First-principles data

According to GGA-PBE, La2Ni8ZnGa (space group P-6m2) has a density of states within about 0.4 eV of the Fermi level of 0.727 states/eV per atom.

At the GGA-PBEsol level, lanthanum vanadite (space group Pnma) (-1% isotropic strain within the (001) plane) shows a density of states within about 0.4 eV of the Fermi level of 0.489 states/eV per atom, a spin polarisation near the Fermi level of 94.94 % and a largest spin moment on one atom of 1.704 μB. Experimentally, unstrained LaVO3 (distorted perovskite, Pnma) has an ordered moment of 1.3 μB (for V, neutron scattering).

At the PBE+D3(BJ) level, NbS4Se4V3 (space group P3m1) shows a density of states within about 0.4 eV of the Fermi level of 0.505 states/eV per atom, a spin polarisation near the Fermi level of -12.61 % and a largest spin moment on one atom of 0.817 μB.

According to r²SCAN, FeMnPdPt (space group Pmmm) (under an applied pressure of 10 GPa) has a density of states within about 0.4 eV of the Fermi level of 0.518 states/eV per atom and a largest spin moment on one atom of 3.880 μB.

According to LDA, Cr3CuN (space group Pm-3m) has a density of states within about 0.4 eV of the Fermi level of 1.195 states/eV per atom.

According to GFN1-xTB (tight binding), Mo3VS7Se (space group Cm) (at 2 GPa) has a density of states within about 0.4 eV of the Fermi level of 0.419 states/eV per atom.

According to SCAN, HfN6Ti3Zr2 (space group Cm) has a density of states within about 0.4 eV of the Fermi level of 0.364 states/eV per atom.

At the WC level, CHf7N6 (space group R-3m) (+2% isotropic strain within the (0001) plane) shows a density of states within about 0.4 eV of the Fermi level of 0.292 states/eV per atom.

According to GGA-PBEsol, InLiO (space group P-42m) has a density of states within about 0.4 eV of the Fermi level of 0.276 states/eV per atom.

According to SCAN, Ge3Mo2Si5W2 (space group Pm) has a density of states within about 0.4 eV of the Fermi level of 0.122 states/eV per atom.

According to GGA-PBEsol, hexagonal copper monoselenide (ε_[0001] = +0.8%, uniaxial) has a density of states within about 0.4 eV of the Fermi level of 0.328 states/eV per atom, an energy relative to the unstrained cell of 0.461 meV/atom and a uniaxial stress, positive in tension of 1.024 GPa.

At the LAK level, Al3NiPdY (space group P63/mmc) shows a density of states within about 0.4 eV of the Fermi level of 0.431 states/eV per atom.